{"compound": "CdHgSTe", "space_group": "Pmm2", "method": "PBE+D4", "volume [Å³/atom]": 30}
{"compound": "CoF8Na5", "space_group": "R-3m", "method": "PBE+U", "volume [Å³/atom]": 15}
{"compound": "Al6CuIr", "space_group": "P-6m2", "method": "PBE", "volume [Å³/atom]": 16}
{"compound": "CuAl2Se4", "space_group": "Fd-3m", "method": "WC", "volume [Å³/atom]": 21}
{"compound": "ZrTaAl4", "space_group": "Imma", "method": "MACE-MPA-0 (machine-learned potential)", "volume [Å³/atom]": 17}
{"compound": "O2Si", "space_group": "I-4", "system": "(110) biaxial strain, ε = -1.5%", "experiment": "unstrained O2Si (P3221): volume 12.56 Å³/atom (298 K, diffraction)", "method": "PBE", "volume [Å³/atom]": 16}
{"compound": "Al3C5Hf3", "space_group": "P63/mmc", "system": "(0001) biaxial strain, ε = -0.5%", "method": "PBEsol", "volume [Å³/atom]": 12}
{"compound": "MgTe", "space_group": "F-43m", "experiment": "MgTe (P63mc): volume 33.00 Å³/atom (diffraction)", "method": "CHGNet 0.3.0+D3(BJ) (machine-learned potential)", "volume [Å³/atom]": 33}
{"compound": "CoMnSc12Te4", "space_group": "P-62m", "method": "MACE-MPA-0 (machine-learned potential)", "volume [Å³/atom]": 22}
{"compound": "Fe13Ni3", "space_group": "P4/mmm", "method": "PET-OMat-S (machine-learned potential)", "volume [Å³/atom]": 12}
{"compound": "CdGeMgO6Si", "space_group": "R3", "system": "(0001) biaxial strain, ε = +0.75%", "method": "PBE", "volume [Å³/atom]": 10}
{"compound": "LaLuO3", "space_group": "P3m1", "system": "external pressure of 16 GPa", "method": "PBE+D3(BJ)", "volume [Å³/atom]": 13}